DFT results

At the PBE level, wurtzite CdSe shows an elastic constant C33 of 74.94 GPa, an elastic constant C44 of 12.86 GPa, a Poisson's ratio (Hill average) of 0.352, a longitudinal speed of sound in a polycrystal of 3.486 km/s, a transverse speed of sound in a polycrystal of 1.666 km/s and an elastic Debye temperature of 180.4 K. In the lab, it shows a C33 of 83.6 GPa (hexagonal), a C44 of 13.17 GPa (hexagonal), a Poisson's ratio of 0.38 (polycrystal, 295 K, from pulse-echo speeds of sound), a longitudinal speed of sound of 3.57 km/s (single crystal, low temperature, resonant Brillouin scattering), a transverse speed of sound of 1.59 km/s and a Debye temperature of 181 K.
At the PBE level, monoclinic Be5Fe2Al4 in C2/m shows a volume of 11 Å³ per atom.
According to PBE+D3(BJ), trigonal ordered Zr0.5Ti0.5S2 in P-3m1 (biaxial ε_∥ = +2.4%, (0001) plane) (remark: without LO-TO splitting) has a highest zone-center phonon of 349 cm⁻¹.
According to SevenNet-0 (machine-learned potential), monoclinic ZrNbO4 in P2_1 has a volume of 12 Å³ per atom.
At the PBEsol level, rhombohedral ordered Sn0.25Ge0.75 in R3m (+2% axial strain in the [0001] direction) shows a volume of 26 Å³ per atom.
According to PBEsol, orthorhombic GaAl2N3 in Immm (+1.6% axial strain in the [100] direction) (remark: doubtful) has a hole mass (harmonic mean over directions) of 0.742 m_e.
At the PBEsol level, monoclinic Ti3PtSi4 in Pm shows a density of states within about 0.2 eV of the Fermi level of 0.636 states/eV per atom.
At the GLLB-SC level, delafossite CuYO2 in R-3m (remark: doubtful) shows a hole mass (harmonic mean over directions) of 3.308 m_e.
According to r2SCAN, tetragonal Sr2AlNbO6 in P4/mmm (remark: doubtful) has a hole mass (harmonic mean over directions) of 1.274 m_e.
According to HSE06, orthorhombic CrNbS4 in Cmmm (ferromagnetic (110) planes stacked antiferromagnetically) has a magnetic moment of 0.0 μB per atom.
According to WC, rhombohedral AgNa7O4 in R-3m has an elastic constant C11 of 51.35 GPa, an elastic constant C12 of 32.31 GPa, an elastic constant C13 of 27.78 GPa, an elastic constant C33 of 50.28 GPa and an elastic constant C44 of 1.55 GPa.
According to SCAN, hexagonal Y3TiO6 in P-62m has a density of states within about 0.2 eV of the Fermi level of 0.409 states/eV per atom, a spin polarisation near the Fermi level of 80.23 % and a largest spin moment on one atom of 0.584 μB.
According to r2SCAN, In2AlP3 in I-4m2 (on the lattice of In2AlAs3) has a mean distance to the nearest neighbour of 2.556 Å and a mean distance from the P site to its 4 nearest neighbours of 2.582 Å.
At the PBE level, trigonal ordered Mg0.5Zn0.5O in P3m1 (biaxially strained by +3% in the (0001) plane, cell otherwise fixed) shows a mean distance to the nearest neighbour of 2.035 Å, a shortest distance from Mg to its first shell of neighbours of 2.033 Å and a longest distance from Mg to its first shell of neighbours of 2.038 Å.
According to PBE, tetragonal FeRu in P4/mmm (+0.5% axial strain in the [100] direction) (remark: doubtful; without LO-TO splitting) has a highest zone-center phonon of 148 cm⁻¹.
At the vdW-DF-cx level, rhombohedral AsSbI6 in R3 shows a hole mass (harmonic mean over directions) of 0.861 m_e.
According to PBE, cubic In in Pm-3m (under an applied pressure of 1 GPa) has a volume of 29 Å³ per atom. Experimentally, In (I4/mmm) at ambient pressure has a volume of 26.14 Å³/atom (diffraction).
At the PBEsol level, orthorhombic ordered Ba0.5Sr0.5CaSn in Pmn2_1 (shear strain of +5.4% between the [001] and [100] directions) (remark: doubtful: the gap is so narrow that the bands may be inverted) shows a hole mass (harmonic mean over directions) of 0.376 m_e.
According to HSE06@PBE, trigonal CdZn2S3 in P3m1 has a calculated smallest direct gap of 2.374 eV.
According to PET-MAD-S 1.6 (machine-learned potential), a free-standing 2D crystal of ZrAsBr (strained +2% along both in-plane axes) (remark: without LO-TO splitting) has a highest zone-center phonon of 247 cm⁻¹.
According to PBE, orthorhombic ScNbZr2Cl6 in Amm2 (under an applied pressure of 1.5 GPa) has a density of states within about 0.2 eV of the Fermi level of 0.444 states/eV per atom.
According to AM05, Ti2TaMoSi4 in Pmm2 has a calculated band gap of 0.0 eV.
According to HSE06@PBE, Sr2HfZrO6 in P4/mmm has a calculated smallest direct gap of 5.689 eV.
According to EAM (force field), C14 TiFe2 (+1% axial strain in the [11-20] direction) has a volume of 13 Å³ per atom. When unstrained TiFe2 (P63/mmc) is measured, the volume is 12.89 Å³/atom (diffraction).
According to LDA, orthorhombic V2SnPbH2 in Pmm2 has a calculated band gap of 0.0 eV.
According to PET-MAD-S 1.6 (machine-learned potential), cubic GeS2 in Pa-3 has a volume of 18 Å³ per atom. When GeS2 (I-42d) is measured, the volume is 22.88 Å³/atom (diffraction).
According to LDA, tetragonal Ag6InSn in P4/mmm (biaxial ε_∥ = +3%, (001) plane) has a density of states within about 0.2 eV of the Fermi level of 0.272 states/eV per atom and a mean in-plane stress, positive in tension of 0.957 GPa.
At the r2SCAN level, a free-standing 2D crystal of W2MoS6 shows a hole mass (harmonic mean over directions) of 0.456 m_e.
At the PBE level, trigonal TiO2 in P3_221 shows an electron effective mass of 1.20 electron masses. In the lab, TiO2 (anatase, I41/amd) shows an electron mass of 1 m_e (approximate).
At the LDA level, orthorhombic Sb2WO6 in Aea2 (biaxial ε_∥ = -1%, (001) plane) shows a volume of 13 Å³ per atom. In the lab, unstrained Sb2WO6 (P-1) shows a volume of 14.04 Å³/atom (295 K, diffraction).
At the rVV10 level, hexagonal ordered W0.25Mo0.75S2 in P-6m2 (biaxial ε_∥ = -0.8%, (0001) plane) shows a lattice constant a of 3.189 Å, a lattice constant c of 24.97 Å, a density of 5.499 g/cm³, a mean distance to the nearest neighbour of 2.431 Å, a shortest distance from S to its first shell of neighbours of 2.429 Å and a longest distance from S to its first shell of neighbours of 2.435 Å.
At the HSE06@PBE level, GaAlN2 in P3m1 (-2% uniaxial strain along [1-100]) shows a calculated smallest direct gap of 3.826 eV.